With PBEsol, we obtain for Hf₃TaC₂N₂ [R-3m, No. 166] a density of states within about 0.4 eV of the Fermi level of 0.278 states/eV per atom.
With r2SCAN, we obtain for a Sb substitutional on Si (Sb_Si) (site 2 of 2) in 4H-carborundum ((0001)-oriented, in-plane biaxial strain of +1.2%, 1 of 16 sites doped) a calculated widest gap near the Fermi level of 2.372 eV and a calculated gap between filled and empty levels of 0.000 eV. As measured, undoped SiC (4H, P63mc) has a band gap of 3.23 eV (300 K).
With PBE, we obtain for MnGaGe [P4/nmm, No. 129] a density of states within about 0.4 eV of the Fermi level of 0.518 states/eV per atom, a spin polarisation near the Fermi level of -22.00 % and a largest spin moment on one atom of 1.913 μB. When it is measured, the ordered moment is 1.66 μB (Cu2Sb type, for Mn, M(I) site).
Calculations on a sheet of SiGe5P6 with MACE-MPA-0 (machine-learned potential) yield an energy of mixing from GeP and SiP as such sheets of -2.350 meV/atom.
Calculations on MgO [Fm-3m] with PBEsol0 yield a calculated widest gap near the Fermi level of 7.163 eV and a calculated gap between filled and empty levels of 7.163 eV. Experiment gives it a band gap of 7.5 eV (cubic).
With PBEsol, we obtain for the (010) surface of WMo [Pmm2, No. 25] (slab thickness = 11.1 Å) a surface energy of 3.36 J/m².
With PBEsol, we obtain for the (001) surface of Hf₃CN₂ [Immm, No. 71] (slab thickness = 19.3 Å) a work function of 2.84 eV.
Calculations on Mn substituting for Sc in MgScSe2I [I-4m2] (1 in 5) with HSEsol yield a calculated widest gap near the Fermi level of 2.157 eV, a net spin moment of the cell of 4 μB and a largest spin moment on one atom of 4.342 μB.
With PET-OMat-S (machine-learned potential), we obtain for D024 TiPd3 [P63/mmc] an energy of formation of -0.65 eV per atom. In the lab, TiPd3 (P63/mmc) shows a formation enthalpy of -260 kJ/mol.
With SevenNet-0 (machine-learned potential), we obtain for CdCuAl₄O₈ [F-43m, No. 216] a volume of 10.3 Å³ per atom.
With rVV10, we obtain for WCo₂ [Fd-3m, No. 227] (remark: doubtful: the result may owe much to the strain of another method's geometry) a spin polarisation near the Fermi level of -1.49 % and a largest spin moment on one atom of 0.046 μB.
Calculations on a sheet of ZnGeBr6 [R3] (2 layers) with PBE+D3(BJ) yield a cleavage energy of 0.21 J/m².
Calculations on a 2D sheet of BiSbSeTe₂ [R3m, No. 160] (3-layer slab) with revPBE+D3(BJ) yield a cleavage energy of 0.68 J/m².
Calculations on CuPt-ordered In2PAs [R3m] with LDA (remark: doubtful: it includes the strain energy of another functional's geometry) yield an energy of formation of -0.21 eV per atom.
Calculations on a (0001)-oriented slab of HfSn₂ (around 13 Å in thickness) with PBE yield a density of states within about 0.2 eV of the Fermi level of 0.617 states/eV per atom.
With PBEsol, we obtain for a neutral Na vacancy defect (Vac_Na) in NaMgBO₃ [C2/c, No. 15] (36-atom host supercell) a calculated widest gap near the Fermi level of 3.856 eV and a calculated gap between filled and empty levels of 0.000 eV.
With PBE, we obtain for a neutral native N interstitial (Nᵢ) in Sc₂In₂AlN₅ [R3m, No. 160] (40-atom host supercell) a calculated gap between filled and empty levels of 0.000 eV.
With PBE, we obtain for the (11-20) surface of InGaTe₂ [R-3m, No. 166] (slab thickness = 8.5 Å) a surface energy of 0.19 J/m².
With PBE, we obtain for the (010) surface of GaAl₂Sb₃ [Cm, No. 8] (slab thickness = 19.6 Å) (remark: doubtful: it includes the strain energy of another functional's geometry) a surface energy of 0.50 J/m².
With LDA, we obtain for a neutral Zn vacancy defect (Vac_Zn) in MgZnO₂ [P-4m2, No. 115] (32-atom host supercell) a net spin moment of the cell of 2 μB and a largest spin moment on one atom of 0.245 μB.
With r2SCAN, we obtain for the (010) surface of CoPtGeSi [Pmc2₁, No. 26] (slab thickness = 12.1 Å) a surface energy of 1.91 J/m².
With PBE, we obtain for neutral O at an interstitial site (Oᵢ) in GaAl₃N₄ [Pm, No. 6] (32-atom host supercell) a largest shift of a host atom of 0.582 Å.
With r2SCAN, we obtain for TiIrO₄ [Cmmm, No. 65] a density of states within about 0.2 eV of the Fermi level of 0.372 states/eV per atom.
Calculations on HfZr3TiN5 [Imm2] with RPBE yield a calculated band gap of 0.00 eV.